According to DFT-PBEsol, Cd₂CaP₂ (space group P-3m1, trigonal) has a volume of 21.7 Å³ per atom. Experiment gives it a volume of 22.28 Å³/atom (diffraction). At the DFT-PBEsol level, B2 MoTa (remark: without LO-TO splitting) shows a highest zone-center phonon frequency of 229 cm⁻¹. According to DFT-PBEsol, LaVBN (space group P4/nmm) has a transverse speed of sound in a polycrystal of 3.235 km/s and an elastic Debye temperature of 449.1 K. According to DFT (LDA), rock-salt ScAs has a volume of 19.2 Å³ per atom. In the lab, it shows a volume of 20.39 Å³/atom (diffraction).